DFT results

We ran PW91 on hexagonal CdTe (P63mc) (remark: without LO-TO splitting) and found that its highest-frequency Γ mode without LO–TO splitting is 138 cm⁻¹. When CdTe (F-43m) is measured, the highest zone-centre phonon is 141 cm⁻¹ (Raman scattering).